Calculated properties

With LDA, we obtain for BiSbSe3 [R3m] a volume of 26 Å³ per atom.

With PBE+D3(BJ), we obtain for zinc-blende AlP [F-43m] a volume of 20 Å³ per atom.

Calculations on VNbTa4N6 [P-6] with GGA-PBEsol yield a volume of 11 Å³ per atom.

With rigid-ion Morse (force field), we obtain for Sc2TiSiO7 [Cm] a volume of 12 Å³ per atom.

Calculations on ScVTe10 [Amm2] with PBE+D3(BJ) yield a volume of 31 Å³ per atom.

With PET-OMat-S+D3(BJ) (machine-learned potential), we obtain for alpha-V2O5 [Pmmn] a volume of 13 Å³ per atom. In experiments on it, the volume is 12.80 Å³/atom (292 K, diffraction).

With LDA, we obtain for Al2CoCu [P4/mmm] a volume of 12 Å³ per atom.

With GGA-PBEsol, we obtain for Mo3WN4 [P-6m2] a volume of 10 Å³ per atom.

With MACE-MPA-0+D3(BJ) (machine-learned potential), we obtain for GaIn3O6 [R3] a volume of 12 Å³ per atom.

Calculations on Hf7TaC5 [Cm] with GGA-PBEsol yield a volume of 15 Å³ per atom.

With r2SCAN+rVV10, we obtain for 2H-WSSe a volume of 19 Å³ per atom.

With LDA, we obtain for Co2VTiSi2 [P21/m] a volume of 12 Å³ per atom.

With PET-OMAD-S (machine-learned potential), we obtain for AgCu2Cl3 [I-4m2] a volume of 20 Å³ per atom.

With rev-vdW-DF2, we obtain for BP [P63/mmc] a volume of 16 Å³ per atom. As measured, BP (F-43m) has a volume of 11.77 Å³/atom (diffraction).

Calculations on Pd2GeSi [Pmc21] with GGA-PBE yield a volume of 16 Å³ per atom.

Calculations on Sn2GeSeTe2 [P3m1] with PET-OMAD-S (machine-learned potential) yield a volume of 28 Å³ per atom.